Simulation summary

At the MACE-MPA-0 (machine-learned potential) level, MoAs2 (C2/m) shows a V/N of 17.1 Å^3/atom. When MoAs2 (C2) is measured, the volume is 16.77 Å³/atom (diffraction). At the RPBE level, rock-salt yttrium antimonide shows a Hill-averaged Poisson ratio of 0.252, a longitudinal acoustic velocity (polycrystalline average) of 4.213 km s⁻¹, a shear sound speed (polycrystalline) of 2.424 km s⁻¹ and a Debye temperature (elastic) of 256.2 K.